cubic NaO3Br (001) in P2_13, film 6.7 angstroms in thickness; PBE; electron affinity (EA) 2.0 eV
rhombohedral InScO3 (0001) in R-3, film 14.5 angstroms in thickness; LDA; electron affinity (EA) 3.8 eV
In4GaP2As3 in Imm2, (100) surface, 8.5 Å film; PBE+D3; electron affinity (EA) 4.1 eV
orthorhombic Pb2SnSe2Te (100) in Immm, film 4.3 angstroms in thickness; PBEsol; electron affinity (EA) 3.6 eV
monoclinic Sn3S2Se4 in Cm, isolated sheet, layer number N = 1; r²SCAN+rVV10 (remark: doubtful); electron affinity (EA) 5.2 eV
cubic SnS2 (001) in Fd-3m, film 10.3 angstroms in thickness; LAK; electron affinity (EA) 4.9 eV; vs experimental value: SnS2 (2H polytype, hexagonal layered, P-3m1): electron affinity = 4.16 eV (single crystal, (001) face, 300 K, IPES and XPS secondary electron cut-off)
Al2SeS in Pmn21, (100) surface, 5.6 Å film; PBE; electron affinity (EA) 4.4 eV
Cd2SnO4, (010) film, about 10 Å thick, with Zn for the outermost Cd; PBEsol; electron affinity (EA) 5.7 eV